With PBEsol, we obtain for Ag2ZnSnSeTe3 in Cm (on the lattice of Ag2ZnSnSTe3) a mean nearest-neighbour distance of 2.557 angstrom and a ⟨d⟩ from the Se site to its 4 NNs of 2.537 angstrom.

Calculations on CoPt2Ni3GeSi5 in Pmm2 with MACE-MPA-0 (machine-learned potential) yield a bulk elastic modulus of 176 GPa.

Calculations on β-tridymite silicon(IV) oxide in P63/mmc with r2SCAN yield a calculated Eg^dir of 6.048 eV. Measurements on SiO2 (P42/mnm) find an optical gap of 8.75 eV (single crystal, 290 K, optical absorption threshold).

Calculations on Fe2CrMn in Fm-3m with r2SCAN (remark: doubtful) yield a density of states N(E) averaged over approximately EF ± 0.2 eV of 0.976 states/eV per atom, a Fermi-surface average of vF of 2.637 10⁵ m/s, a spin polarization near EF of 2.02 %, a Hill-averaged shear modulus GH of 33.76 GPa, a Young's modulus (Voigt–Reuss–Hill average) of 90.62 GPa and an elastic constant C11 of 116.1 GPa.

With MVS, we obtain for Ta2OsIr2NiZn2 in C222 (at 5 GPa) a density of states N(E) averaged over approximately EF ± 0.4 eV of 0.396 states/eV per atom.

With PBEsol, we obtain for Ba3Sc2HfO9 in P-3m1 (+1% biaxial strain in the (0001) plane) a volume per atom of 14 A^3/atom.

With PBEsol, we obtain for TiCo4Ni in F-43m a net spin moment of 0.9 μB per atom.

Calculations on BaLuTe2F in P4/mmm with PBEsol yield a bulk elastic modulus of 52 GPa.

With WC, we obtain for PbCuSeF in P4/nmm an effective mass of electrons of 0.29 m0.

With r2SCAN, we obtain for LiPt3 in Pm-3m a density of states N(E) averaged over approximately EF ± 0.2 eV of 0.545 states/eV per atom.

Calculations on GeO (germanous oxide) in Pmma with rev-vdW-DF2 yield a ΔHf of -1.1 eV/atom. In the lab, GeO (phase not stated) shows a formation enthalpy of -1.36 eV/atom (298 K).

With mTASK, we obtain for Ca2LaIn9 in I4/mmm (I4/mmm order with 56% unlike pairs) a density of states N(E) averaged over approximately EF ± 0.4 eV of 0.430 states/eV per atom.

Calculations on LiIrNiGa in F-43m with PBEsol yield a lowest optical phonon frequency at Γ (imaginary shown as negative) of 176.2 1/cm.

Calculations on MgZr4N5 in Immm (+3% biaxial strain in the (001) plane) with BEEF-vdW yield a density of states N(E) averaged over approximately EF ± 0.2 eV of 0.270 states/eV per atom, a strain energy of 29.97 meV/atom and a direction-averaged in-plane stress σip (positive for tension) of 13.04 GPa.

Calculations on La2YSbAs in Pmc21 with PET-MAD-S 1.6 (machine-learned potential) yield a bulk elastic modulus of 59 GPa.

Calculations on C4H7BrINTe2 in Cc (at 9 GPa) with r2SCAN+D4 yield a calculated VBM–CBM gap of 1.3 eV.